Simulation summary

Task: estimate the PBEsol, harmonic result for CaCdN [P4/nmm].
Answer: lowest optical phonon at Γ (negative if imaginary) by PBEsol 72 cm⁻¹, highest phonon at Γ without the LO shift by PBEsol 524 cm⁻¹, lowest phonon among the waves that double the cell (negative if imaginary) by PBEsol 49 cm⁻¹, most imaginary phonon (negative, or 0 if there is none) by PBEsol 0 cm⁻¹, top of the phonon spectrum by PBEsol 524 cm⁻¹ and mean phonon frequency by PBEsol 229 cm⁻¹

Q: What does linear response in PBEsol give for RaAu2 [P6/mmm]?
A: The electron-phonon coupling λ is 0.26.

Q: What does DFT (PBE) give for Ra3Pb [P6_3/mmc]?
A: The magnetic moment is 0.00 μB/atom.

Q: What does PBEsol, Reuss's bound at 300 K give for LaTcSi3 [I4mm]?
A: The Reuss bulk modulus at 300 K by PBEsol is 109 GPa.

Task: estimate the PBEsol, Reuss's bound at 300 K result for lithium tetraborate [I4_1cd].
Answer: Reuss bulk modulus at 300 K by PBEsol 32.8 GPa

Q: What does phonons alone in PBEsol, at 300 K give for KRh2As2 [I4/mmm]?
A: The mean free path of electrons at 300 K is 10.7 nm.

Task: estimate the DFT (r2SCAN) result for Hf2ReIr [P4/mmm].
Answer: formation energy -0.79 eV/atom

Task: estimate the r2SCAN+rVV10 result for MnO(H2AsO4)(OH) [P2_1].
Answer: formation energy -1.37 eV/atom

Q: What does r2SCAN+rVV10 give for TlRu3Te3 [P6_3/m]?
A: The formation energy is -0.07 eV/atom.

Task: estimate the DFT (r2SCAN) result for α-molybdenum ditelluride.
Answer: electron effective mass 0.53 m_e

Q: What does r2SCAN+rVV10 give for CdCl [C2/m]?
A: The magnetic moment is 0.00 μB/atom.

Task: estimate the DFT (r2SCAN) result for disilicon dinitride oxide [Cc].
Answer: density-of-states mass of the electrons 0.48 mₑ, electron mass in the lightest direction 0.42 mₑ, electron mass in the heaviest direction 0.56 mₑ, electrons' distance to the next band at their edge 1.03 eV, density-of-states mass of the holes 3.54 mₑ and hole mass in the lightest direction 1.61 mₑ

Q: What does DFT (r2SCAN) give for ordered Ga0.2Al0.8SbO4 [C2/m]?
A: The electron effective mass is 0.31 m_e.

Task: estimate the r2SCAN+U, averaged at 300 K result for In3Cr5O12 [I2_13].
Answer: mean hole mass 24.35 mₑ

Task: estimate the r2SCAN+rVV10, from the optical spectrum result for BiTaS2 [P-6m2].
Answer: plasma energy of the free electrons 5.39 eV

Q: What does r2SCAN+rVV10 give for CaAl2As2 [R-3m]?
A: The formation energy is -0.82 eV/atom.

Q: What does r2SCAN+rVV10 with independent particles and HSE06's gap, where absorption reaches 1 per μm give for ordered Ga0.75Al0.25Sb [I-42m] (remark: by direct transitions alone, 0.15 eV above the indirect gap)?
A: The photon energy at which absorption reaches 1 per μm is 1.22 eV.

Q: What does DFT (r2SCAN) give for Ba2CaHg [P4/mmm]?
A: The volume is 45.2 Å³/atom.

Q: What does DFT (r2SCAN) give for Y2Zr2TcH6 [I4/mmm]?
A: The logarithmic mean energy of the phonons that couple in r2SCAN is 28.3 meV and the product of λ and the phonons' mean square energy in r2SCAN is 911 meV².

Task: estimate the the Bethe-Salpeter equation (on r2SCAN's bands) result for RbNbWO6 [Imma].
Answer: total oscillator strength of the first bright exciton 0.63 per nm³, height of the lowest singlet exciton above the lowest triplet 105.3 meV, best-polarised oscillator strength of the first bright exciton 1.9 per nm³, binding energy of the lowest singlet exciton by the Bethe-Salpeter equation 0.724 eV, height of the first bright exciton above the lowest singlet 297 meV and separation of the lowest singlet from the first that isn't dark 206 meV

Q: What does r2SCAN with spin-orbit coupling give for Cu2HgF8 [I422]?
A: The share of the conduction edge's spins on one axis in r2SCAN is 100 %, the spin splitting at the conduction edge in r2SCAN is 8 meV, the share of the valence edge's spins on one axis in r2SCAN is 100 %, the spin splitting at the valence edge in r2SCAN is 146 meV and the Rashba coefficient of the conduction edge in r2SCAN is 0.15 eV Å.

Q: What does rev-vdW-DF2 give for SbIF2 [Cm]?
A: The formation energy is -1.62 eV/atom.

Q: What does r2SCAN+rVV10 give for TlPbAcCl6 [Imm2]?
A: The lowest optical vibration at Γ is 31 cm⁻¹, the highest vibration at Γ, with the longitudinal shift is 223 cm⁻¹ and the mean frequency of the polar vibrations is 55 cm⁻¹.

Q: What does DFT (r2SCAN) give for NaSn [Cmcm]?
A: The volume is 27.7 Å³/atom.
In the lab, NaSn (I41/acd) shows a volume of 29.73 Å³/atom (diffraction).

Task: estimate the DFT (r2SCAN) result for NaCu2S2 [R-3m].
Answer: formation energy -0.60 eV/atom

Q: What does DFT (r2SCAN) give for Rh5CdZnIn37 [P4] (wavelength: 633, thickness: 10)?
A: The mean absorption of a small sphere in water from 400 to 700 nm is 10.4 μm² per μm³, the mean absorption of a small sphere in water from 700 to 1350 nm is 2.8 μm² per μm³ and the mean ε2 of the transitions between bands from 800 to 2500 nm is 71.1.

Task: estimate the Pollmann-Büttner model on r2SCAN, with the ions' screening, across the indirect gap result for LiCa2C3H [P4/mbm].
Answer: binding energy of the indirect exciton with the ions' screening 0.0086 eV

Task: estimate the r2SCAN+rVV10 result for Zn2ZrO4 [R-3m].
Answer: electron effective mass 0.46 m_e

Task: estimate the DFT (PBEsol) result for rhombohedral lanthanum oxyfluoride.
Answer: density 6.19 g/cm³
In the lab, LaOF (phase not stated) shows a density of 6.02 g/cm³.

Task: estimate the vdW-DF3-opt2 result for LiNO3·H2O [P1].
Answer: density 1.80 g/cm³

Q: What does DFT (PBEsol) give for NaCaHg [Pnma]?
A: The formation energy is -0.33 eV/atom.

Q: What does DFT (PBEsol) give for TaTc [Pm-3m]?
A: The phonon-limited resistivity at 300 K along the best direction is 3.69 μΩ cm, the ratio of the highest to the lowest resistivity by direction is 1.00, the phonon-limited resistivity at 77 K by Ziman's formula is 0.45 μΩ cm, the rise of the phonon-limited resistivity with temperature at 300 K is 0.38 % per K, the Drude lifetime of the electrons at 300 K is 41.7 fs and the plasma energy in PBEsol is 5.64 eV.